1. Rh4NiPtAl6 (P4/mmm): DFT-LDA near-Fermi-level density of states (DOS, window half-width ≈ 0.4 eV) 0.363 states/eV per atom
2. Sb$_{3}$S$_{2}$ (I4/mmm): optB88-vdW near-Fermi-level density of states (DOS, window half-width ≈ 0.2 eV) 0.641 states/eV per atom
3. ZnLiRbS$_{2}$ (I$\bar{4}$m2): PET-MAD-S 1.6 (machine-learned potential) atomic volume 21.7 Å^3/atom
4. Co$_{5}$Cu$_{3}$ (Pmm2), in the Rh$_{3}$Co$_{5}$ lattice: DFT (PBEsol) mean distance to the closest neighbouring atom 2.467 Å, mean bond length between the Cu site and its 12 nearest neighbours 2.561 Å
5. AgC$_{2}$N$_{3}$ (Pnma), (001)-plane biaxial strain: -1.5%: r2SCAN meta-GGA a-axis lattice constant 15.81 Å, unit-cell edge length b 3.454 Å, length of lattice vector c 6.335 Å, D$_{calc}$ 3.340 g/cm³, mean distance to the closest neighbouring atom 1.338 Å, shortest Ag nearest-neighbour distance 2.061 Å [experiment: AgC2N3 (Pnma): a = 16.133, b = 3.612, c = 5.983 Å (diffraction, on the paper's own axes)]
6. C$_{18}$H$_{12}$Br$_{4}$ (P$\bar{1}$), at 8 GPa: r2SCAN+D3(BJ) (remark: without LO-TO splitting) highest optical phonon frequency at Γ 3271 cm-1
7. C$_{10}$H$_{10}$F$_{6}$IN$_{2}$P (C2/m), (100)-plane biaxial strain: -1.5%: r2SCAN+D4 (remark: doubtful) m$_{e}$* 2.39 mₑ
8. HgPb4S5 (R-3m): DFT (PBEsol) E$_{f}$ -0.44 eV/atom
9. ZrIrCo4 (F-43m): DFT (PBEsol) lowest zone-centre optic mode frequency (negative when imaginary) 122.2 cm-1
10. ordered Mg$_{0.25}$Cd$_{0.25}$Hg$_{0.5}$Te (P3m1): TASK m$_{e}$* 0.07 mₑ
11. BiInO3 (Pna21), +2.25% biaxial strain in the (100) plane: r2SCAN meta-GGA a-axis lattice constant 5.853 Å, unit-cell edge length b 5.764 Å, length of lattice vector c 8.605 Å, D$_{calc}$ 8.507 g/cm³, mean distance to the closest neighbouring atom 2.159 Å, shortest O nearest-neighbour distance 2.150 Å [experiment: BiInO3 (Pna21): a = 5.955, b = 5.602, c = 8.386 Å (diffraction, on the paper's own axes)]
12. C10H12Br2CuN4O2 (P-1), at 2 GPa: optB86b-vdW largest on-site spin moment 0.459 Bohr magnetons
13. Co2PtFe8 (C2/m): r2SCAN meta-GGA mean bond length between the Fe site and its 12 nearest neighbours 2.623 Å
14. InPd$_{3}$ (Pm$\bar{3}$m): MS2 near-Fermi-level density of states (DOS, window half-width ≈ 0.2 eV) 0.813 states/eV per atom, Fermi velocity averaged over the Fermi surface 3.656 10⁵ m/s
15. OsNb$_{2}$ (P$\bar{3}$m1): DFT-LDA near-Fermi-level density of states (DOS, window half-width ≈ 0.2 eV) 0.621 states/eV per atom, Fermi velocity averaged over the Fermi surface 5.762 10⁵ m/s
16. Ag2ZnSiSe2Te2 (C2): B3PW91 calculated direct band gap 1.500 eV